compound  space group  system  lab value  method  result
L12 Fe₃Pt  Pm3̄m  (111) surface, d_slab = 4.3 Å  -  DFT (PBE)  net spin moment 2.33 Bohr magnetons per atom
Li₂La₂In₁₁Ga  Fmm2  -  -  DFT (PBE)  density of states N(E) averaged over approximately E_F ± 0.4 eV 0.443 states/eV per atom
ordered Si₀.₅Ge₀.₂₅Sn₀.₂₅  R3m  (112̄0) surface, 8.2 Å slab, dangling bonds saturated with H  -  PET-OMAD-S (machine-learned potential)  excess energy per unit surface area vs. the bulk and free H₂ molecules 0.198 J m-2
ScNbSi₄  I4/mmm  neutral niobium vacancy, pure-element reservoirs, 24-atom supercell  -  DFT (PBEsol)  defect formation energy 2.15 eV
rocksalt PbS  -  (001) surface, d_slab = 17.7 Å  bulk PbS (rocksalt, Fm-3m): smallest direct gap 0.41 eV (300 K, direct)  HSE06 hybrid DFT  calculated E_g (direct) 1.461 eV
Hf2Ga  I4/mcm  -  -  RPBE  density of states N(E) averaged over approximately E_F ± 0.4 eV 0.923 states/eV per atom
MnP-type PtSi  -  neutral native silicon interstitial, 32-site supercell, μ_Pt at the Pt-rich limit  -  DFT (PBE)  defect formation energy 6.02 eV
BaNCSCl  P2₁/m  -  -  r2SCAN meta-GGA  calculated E_g (direct) 4.530 eV
HfWN₂  P6̄m2  neutral hafnium vacancy, calculated in a cell of 36 atoms  -  DFT (PBE)  average outward relaxation of the first-neighbor shell around the defect 0.055 Å; greatest distance moved by any host atom 0.076 Å
Si3GeSn2  Imm2  (100) surface, 6.1 Å film, hydrogen-capped  -  DFT (PBEsol)  ionisation energy 4.62 eV
rock-salt TaC  Fm-3m  (001) surface, 4.4 Å film  work function 4.3 eV ((001) face, experiment quoted from Aizawa)  DFT (PBEsol)  work function φ 3.35 eV
body-centered tetragonal ZnO  -  (110) surface, d_slab = 9.8 Å  bulk ZnO (P63mc): band gap 3.44 eV (0 K)  HSE06@PBE  calculated E_g (direct) 2.816 eV